1. rock-salt vanadium(IV) carbide: PBEsol B0 329 GPa
2. CrMoN2 (space group P-3m1): PET-OMat-S (machine-learned potential) B0 269 GPa
3. aluminum(III) oxide (space group Fdd2): PET-OMat-S (machine-learned potential) B0 193 GPa [lab value: Al2O3 (phase not stated): bulk modulus = 250 GPa]
4. rock-salt magnesium selenide (space group Fm-3m): PET-MAD-S 1.6 (machine-learned potential) B0 66 GPa [lab value: bulk modulus = 62.8 GPa (powder, energy-dispersive X-ray diffraction under pressure)]
5. wolfram (space group Im-3m): PBE B0 306 GPa [lab value: bulk modulus = 310 GPa (soft)]
6. CsRbHfF6 (space group P3m1): PET-MAD-S 1.6 (machine-learned potential) B0 27 GPa
7. Ta₅V₅N₁₂ (space group P321): MACE-MPA-0 (machine-learned potential) B0 214 GPa
8. MnFeCo (space group Fmm2): MACE-MPA-0 (machine-learned potential) B0 95 GPa
9. CoMnV₂O₇ (space group C2): SevenNet-l3i5 (machine-learned potential) B0 99 GPa
10. RuFe (space group Pm-3m): r2SCAN (remark: doubtful) B0 228 GPa
11. TiO2-II (space group Pbcn): PET-OMat-S (machine-learned potential) B0 200 GPa [lab value: bulk modulus = 206 GPa (quasi-hydrostatic compression in a laser-heated diamond anvil cell)]
12. InAlSn4As2 (space group P-6m2): SevenNet-0 (machine-learned potential) B0 34 GPa
13. GaB₃N₂P₂ (space group P-6m2): LDA B0 89 GPa
14. HgMnS₂ (space group Cm): MACE-MPA-0 (machine-learned potential) B0 47 GPa
15. TiNb₂CN₂ (space group I4mm): PET-OMat-S (machine-learned potential) B0 273 GPa
16. Nb3Cr2N5 (space group C2/m): PBE B0 272 GPa
17. SnGe (space group P-3m1): PBEsol B0 49 GPa
18. ordered MgS₀.₂₅Se₀.₂₅Te₀.₅ (space group P-42m): PET-OMat-S+D3(BJ) (machine-learned potential) B0 46 GPa
19. galena (PbS) (space group Fm-3m): PBEsol B0 60 GPa [lab value: bulk modulus = 58.6 GPa (295 K, Voigt-Reuss-Hill average of measured elastic constants)]
20. TaSiC2 (space group R3m), on the lattice of TiSiC2: PET-OMat-S (machine-learned potential) B0 226 GPa
21. PtNi3Al4 (space group Pm): SevenNet-l3i5 (machine-learned potential) B0 164 GPa
22. Ca₃Mg₂ (space group P4/mbm): PBE B0 23 GPa
23. L12 Ni₃Pt: PBEsol B0 236 GPa
24. zinc-blende AlP (space group F-43m): PBE B0 83 GPa [lab value: bulk modulus = 95 GPa]